Computed values

| Compound | Symmetry | Case | Method | Average volume per atom [Å^3/atom] | experimental value |
|---|---|---|---|---|---|
| BaCuGe | Pnma | - | r2SCAN meta-GGA | 27 | - |
| Cs₂HfO₄ | Cmcm, no. 63 | - | r2SCAN meta-GGA | 20 | - |
| ordered Cd₀.₂₅Zn₀.₇₅O | P3m1, no. 156 | - | HSE06 hybrid DFT | 13 | - |
| ordered MgW₀.₅Mo₂.₅Se₄ | P1, no. 1 | - | r2SCAN meta-GGA | 21 | - |
| Ga₂InTe₃ | C2/m, no. 12 | - | r2SCAN+rVV10 | 33 | - |
| Cl₃₈FHK₈PbSn₇Sr₈ | P1, no. 1 | - | r2SCAN meta-GGA | 27 | - |
| AlIr₃Ti₂ | P-3m1, no. 164 | - | r2SCAN meta-GGA | 15 | - |
| Ni₂B (dinickel boride) | Fm-3m, no. 225 | - | r2SCAN meta-GGA | 9 | Ni2B (I4/mcm): volume = 8.82 Å³/atom (diffraction) |
| PtSiTh | I4₁md, no. 109 | - | r2SCAN meta-GGA | 21 | - |
| BiO(NO₃) (bismuthyl nitrate) | Aem2, no. 39 | spin-restricted | r2SCAN+rVV10 | 13 | - |
| CsGaS₂-mC16 | C2/c, no. 15 | - | r2SCAN meta-GGA | 32 | volume = 30.83 Å³/atom (diffraction) |
| Ge₁₃Nd₃Os₄ | Pm-3n, no. 223 | - | r2SCAN meta-GGA | 19 | - |
| AsCs₈Mo₃O₁₆ | P-1, no. 2 | - | r2SCAN+U | 23 | - |
| BiAs (bismuth arsenide) | R3, no. 146 | - | r2SCAN+D4 | 30 | - |
| BaAc2GeSe2 | Pmmn | - | r2SCAN+rVV10 | 34 | - |
| H₂N₄TiW | Pm, no. 6 | - | r2SCAN+rVV10 | 10 | - |